Calculated properties

When unstrained LiIO3 (P63) is measured, the volume is 13.44 Å³/atom (diffraction). At the PW91 level, hexagonal lithium iodate (-2% biaxial strain in the (0001) plane) shows a V/N of 13.0 Å³/atom. At the EAM (force field) level, Fe3Co10Pt (P3m1) (-2% biaxial strain in the (0001) plane) shows a V/N of 11.1 Å³/atom. In experiments on Ag (Fm-3m), the volume is 17.06 Å³/atom (diffraction). According to optB88-vdW, face-centered cubic silver has a V/N of 18.2 Å³/atom. In experiments on Bi2SeO5 (Aem2), the volume is 15.91 Å³/atom (293 K, diffraction). According to PET-OMat-S+D3(BJ) (machine-learned potential), alpha-Bi2SeO5 (Aem2) has a V/N of 16.1 Å³/atom.